Calculated properties

Within PBEsol, CaMg2Ga2N4 (Cm) is found to have an average volume per atom of 12 Å³/atom.
Within HSE06, Hf<sub>3</sub>ZrC<sub>2</sub>N<sub>2</sub> (P4/mmm) is found to have an average volume per atom of 12 Å³/atom.
Within LDA (VWN), Sc<sub>2</sub>SbS (C2/m) is found to have a density of states within about 0.4 eV of the Fermi energy of 0.484 states/eV per atom.
Within BEEF-vdW, CdZr2Al (P4/mmm) is found to have a wavenumber of the lowest-lying optical phonon at the Brillouin zone centre (negative if imaginary) of 88.17 cm-1.
GdGa<sub>3</sub>O<sub>6</sub> (R3) (-2.4% uniaxial strain along [0001]) was studied in MGGAC, where its net spin moment equals 0.7 μB per atom.
Within PBEsol, TaZrMoS6 (P3m1) is found to have a density of states within about 0.2 eV of the Fermi energy of 0.393 states/eV per atom.
Within r2SCAN+rVV10, RaSrSTe (R3m) (+3% uniaxial strain along [0001]) is found to have an average volume per atom of 37 Å³/atom.
Within PBEsol, NaLiAgAs (F-43m) is found to have a ρ<sub>calc</sub> of 5.144 g cm⁻³, an average nearest-neighbor distance ⟨d<sub>NN</sub>⟩ of 2.815 Å, an a-axis length of 6.501 Å and an average As-site bond length (8 nearest neighbors) of 2.815 Å.
Zr<sub>2</sub>NbN<sub>3</sub> (P-3m1) was studied in HSE06, where its density of states within about 0.2 eV of the Fermi energy equals 0.297 states/eV per atom.
TiGaSi (Cmcm) (+1.2% biaxial strain in the (001) plane) was studied in LDA, where its density of states within about 0.2 eV of the Fermi energy equals 0.502 states/eV per atom, its E<sub>strained</sub> − E<sub>unstrained</sub> equals 2.995 meV atom⁻¹ and its mean in-plane stress σ<sub>∥</sub> (positive = tensile) equals 2.714 GPa.
Within optB86b-vdW, B20 PtAl is found to have a density of states within about 0.2 eV of the Fermi energy of 0.218 states/eV per atom.
full-Heusler CrCo<sub>2</sub>Al (-1% biaxial strain in the (001) plane) was studied in r²SCAN, where its net spin moment equals 0.8 μB per atom. When unstrained CrCo2Al (Fm-3m) is measured, the saturation moment per atom is 0.388 μB (ground state).
wurtzite magnesium selenide (P6<sub>3</sub>mc) (+2.25% uniaxial strain along [1-100]) was studied in HSE06, where its theoretical lowest direct band-gap energy E<sub>dir</sub> equals 3.550 eV, its E<sub>strained</sub> − E<sub>unstrained</sub> equals 2.025 meV atom⁻¹ and its uniaxial stress σ (positive in tension) equals 1.109 GPa. In the lab, unstrained MgSe (zinc blende, F-43m) shows a band gap of 4.05 eV (300 K).
Within HSE06, BiAlPAs (R3m) is found to have a density of states within about 0.2 eV of the Fermi energy of 0.234 states/eV per atom.
Within r²SCAN, TiPtAl2 (P4/mmm) is found to have an incompressibility of 162 GPa.
RbAgF<sub>6</sub> (R-3m) (at 1.5 GPa) was studied in DSH, where its theoretical band-gap energy equals 6.5 eV.
Within PBEsol, Cs<sub>4</sub>AuCuAs<sub>2</sub> (C2/m) (at 2 GPa) is found to have an average volume per atom of 31 Å³/atom.
YLuAt<sub>6</sub> (Amm2) was studied in HSE06+D3(BJ), where its theoretical band-gap energy equals 2.5 eV.
Within PBEsol, Hf<sub>2</sub>Nb<sub>2</sub>N<sub>3</sub> (Imm2) is found to have a room-temperature resistivity of 38 μΩ cm.
AsP<sub>3</sub> (R3) was studied in LDA, where its theoretical band-gap energy equals 1.0 eV.
Within PET-MAD-S 1.6 (machine-learned potential), La<sub>2</sub>InTe (Cmcm) is found to have a wavenumber of the lowest-lying optical phonon at the Brillouin zone centre (negative if imaginary) of 37.19 cm-1.
Ta<sub>4</sub>Mo (R-3m) (+2.25% uniaxial strain along [11-20]) was studied in EAM (force field), where its average volume per atom equals 18 Å³/atom.
Within PBEsol, Ca<sub>4</sub>IrRhAg<sub>2</sub>N<sub>2</sub> (I4/mmm) is found to have an average volume per atom of 19 Å³/atom.
CsNaSe (P4<sub>2</sub>/mmc) was studied in mBEEF, where its average volume per atom equals 41 Å³/atom. When CsNaSe (P4/nmm) is measured, the volume is 33.56 Å³/atom (diffraction).